DFT results

[PBE+D3] CCuNS in Pbca, orthorhombic: a = 6.541 angstrom, lattice constant b = 10.997 angstrom, c-axis lattice parameter = 7.085 angstrom; vs observed: a = 6.662, b = 10.994, c = 7.224 Å (diffraction, on the paper's own axes)